- Na2PtI6 in R-3, +3% uniaxial strain along [11-20], other dimensions held: r²SCAN+D3(BJ) (remark: without LO-TO splitting) highest Γ-point phonon frequency 176 cm⁻¹
- AgAuK2S2 in No. 12: DFT (PBEsol) (remark: without LO-TO splitting) highest Γ-point phonon frequency 356 cm⁻¹
- Cu2O in No. 224: rigid-ion Morse (force field) (remark: without LO-TO splitting) highest Γ-point phonon frequency 706 cm⁻¹; vs lab value: highest zone-centre phonon 605 cm⁻¹ (cuprite, single crystal, infrared reflectance with Kramers-Kronig transformation)
- La2ScInO6 in R-3, on the lattice of La2AlInO6: SevenNet-0+D3(BJ) (machine-learned potential) (remark: without LO-TO splitting) highest Γ-point phonon frequency 752 cm⁻¹
- Sb4Si3 in No. 176: PET-OMat-S (machine-learned potential) (remark: without LO-TO splitting) highest Γ-point phonon frequency 321 cm⁻¹
- BC4CuN4 in No. 215, (001) in-plane biaxial strain of -2.4%: DFT (PBEsol) (remark: without LO-TO splitting) highest Γ-point phonon frequency 2270 cm⁻¹
- ordered Mg0.5Hg0.5Te in No. 160: DFT (PBEsol) (remark: without LO-TO splitting) highest Γ-point phonon frequency 243 cm⁻¹
- Bi2Te3-type In2Te3 in No. 166, uniaxial [11-20] strain of +3%: r²SCAN+D3(BJ) (remark: without LO-TO splitting) highest Γ-point phonon frequency 153 cm⁻¹
- B4BiP2Sb in No. 115: DFT (r2SCAN) (remark: without LO-TO splitting) highest Γ-point phonon frequency 706 cm⁻¹
- SSbSc in No. 129: SOGGA (remark: without LO-TO splitting) highest Γ-point phonon frequency 329 cm⁻¹
- BLi2S4Sc in No. 82, lattice parameters set to Li2AlBS4 values: DFT (PBEsol) (remark: without LO-TO splitting) highest Γ-point phonon frequency 643 cm⁻¹
- HfLa2MgO6 in No. 148: DFT (PBEsol) (remark: without LO-TO splitting) highest Γ-point phonon frequency 715 cm⁻¹